{"formula": "HgMgCd4Se4Te2", "sg": "Pmm2", "case": "pressure: 6 GPa", "xc": "LDA", "volume [Å³/atom]": 26}
{"formula": "NiAgSn2", "sg": "P21/m", "case": "-4.5% uniaxial strain along [010]", "xc": "PBEsol", "volume [Å³/atom]": 19}
{"formula": "CoTaSi", "sg": "F-43m", "xc": "SevenNet-l3i5 (machine-learned potential)", "volume [Å³/atom]": 15}
{"formula": "Zn3BeSe2Te2", "sg": "Pmm2", "xc": "AM05", "volume [Å³/atom]": 24}
{"formula": "GeI3", "sg": "R-3", "case": "pressure: 8 GPa", "xc": "rev-vdW-DF2", "volume [Å³/atom]": 30}
{"formula": "CuPdZr2", "sg": "P4/mmm", "xc": "PET-OMAD-S (machine-learned potential)", "volume [Å³/atom]": 17}
{"formula": "SnDy4SiS2", "sg": "I-4m2", "xc": "SevenNet-0 (machine-learned potential)", "volume [Å³/atom]": 24}
{"formula": "U2N2Se", "sg": "P-3m1", "xc": "PBEsol", "volume [Å³/atom]": 17}
{"formula": "CoMn2Ge", "sg": "P4/mmm", "case": "under biaxial strain of -3% in the (001) plane", "xc": "rVV10", "volume [Å³/atom]": 12}
{"formula": "TiSrAs2O8", "sg": "C2/c", "xc": "r2SCAN", "volume [Å³/atom]": 14}
{"formula": "2H delafossite AlCuO2", "experimental value": "volume 9.99 Å³/atom (diffraction)", "xc": "SevenNet-0 (machine-learned potential)", "volume [Å³/atom]": 10}
{"formula": "Ag8Ta", "sg": "I4/mmm", "case": "pressure: 8 GPa", "xc": "PBEsol", "volume [Å³/atom]": 16}